Calculated properties

orthorhombic Li3NbO4 (Pmn21) by r2SCAN meta-GGA -> mean atomic volume 11.2 A^3/atom [experiment: Li3NbO4 (C2/m): volume = 9.39 Å³/atom (20 K, diffraction)]